First-principles data

Task: estimate the r²SCAN+U result for Fr2MoOF5 [I4mm].
Answer: cell volume per atom 22.6 Å³ per atom

Q: What does DFT-r2SCAN give for the cobalt silicide Co4Si [I4/m]?
A: The cell volume per atom is 10.8 Å³ per atom.

Task: estimate the r²SCAN+rVV10 result for C12H11BrO4S [P-1].
Answer: cell volume per atom 10.4 Å³ per atom

Experiment gives Ca2CoWO6 (P21/c) a volume of 11.67 Å³/atom (diffraction).
Q: What does r²SCAN+U give for the calcium cobalt tungsten oxide Ca2CoWO6 [C2/m]?
A: The cell volume per atom is 11.8 Å³ per atom.

Task: estimate the DFT-r2SCAN result for ZrNiRhZn intermetallic [I-4m2].
Answer: cell volume per atom 14.7 Å³ per atom

Task: estimate the DFT-r2SCAN result for VPd6Bi [P4/mmm].
Answer: cell volume per atom 15.9 Å³ per atom

Task: estimate the DFT-r2SCAN result for BaLa2F8 [C2/m].
Answer: cell volume per atom 16.3 Å³ per atom

Task: estimate the DFT-r2SCAN result for Pd5AuZn6 intermetallic [Cmmm].
Answer: cell volume per atom 14.2 Å³ per atom